Simulation summary

compound, symmetry, system, experimental value, method, remark, result
Ti6BP2, P-62m, -, -, rev-vdW-DF2, -, volume per atom 14 Å^3/atom
Mg2CdZn3Se6, P3m1, -, -, MACE-MPA-0+D3(BJ) (machine-learned potential), -, formation energy -0.8 eV/atom
Ti3SeO5, P31m, -, -, rVV10, doubtful: two programs disagree under rVV10, lowest Γ-point phonon frequency excluding acoustic modes (imaginary reported as negative) 15.73 cm-1
stibnite-type Bi2S3, -, under uniaxial strain of -2.4% in the [001] direction, "unstrained Bi2S3 (orthorhombic, Pnma): band gap 1.3 eV", DD-RSH-CAM+SOC, -, calculated band-gap energy 1.4 eV
Sn2PtS4Se2, C2/m, +0.5% (100) biaxial strain, -, rev-vdW-DF2, -, "total energy per atom referenced to zero strain 0.228 meV per atom; average in-plane normal stress (+ tensile, − compressive) 0.319 GPa"
PdSbSe, Pmn2_1, -, -, DFT (r2SCAN), -, "density of states within about 0.2 eV of the Fermi energy 0.482 states/eV per atom; unscreened plasma energy averaged over polarisation directions 4.151 eV; product of resistivity and electron mean free path, averaged over directions 16.68 10⁻¹⁶ Ω m²"
Li2MgSnS4, P2/m, -, -, hybrid DFT (HSE06), -, calculated band-gap energy 1.5 eV
ordered AlP0.25As0.25Sb0.5, R3m, -, -, PET-OMAD-S (machine-learned potential), without LO-TO splitting, highest optical phonon frequency at Γ 415 cm-1
ordered Mg0.25Cd0.75Se, P-43m, constrained to the MgCd3S4 lattice, -, B3PW91, -, calculated band-gap energy 2.7 eV
Hf4CN2, I4/mmm, -, -, DFT (r2SCAN), -, formation energy -1.4 eV/atom
rutile GeO2, P42/mnm, -, -, B3LYP, -, lowest Γ-point phonon frequency excluding acoustic modes (imaginary reported as negative) 176.9 cm-1
Ca6S5, C2/m, -, -, hybrid DFT (HSE06), -, calculated band-gap energy 0.9 eV
CdPt2Si2, C2/m, -, -, hybrid DFT (HSE06), -, calculated band-gap energy 0.0 eV
rutile TiO2, P42/mnm, -, "highest zone-centre phonon 826 cm⁻¹ (rutile, Raman-active B2g mode)", DFT (r2SCAN), without LO-TO splitting, highest optical phonon frequency at Γ 812 cm-1
Ba2LaSbO6, C2/m, -, -, DFT (r2SCAN), -, ⟨d⟩ from the Sb site to its 6 NNs 1.999 Å
SnCl3, C2/m, at 4 GPa, -, r2SCAN+D3(BJ), doubtful: the cell's symmetry or starting geometry may have kept it from a lower structure, cell length a 6.223 Å; length of lattice vector b 10.38 Å; lattice constant c 6.229 Å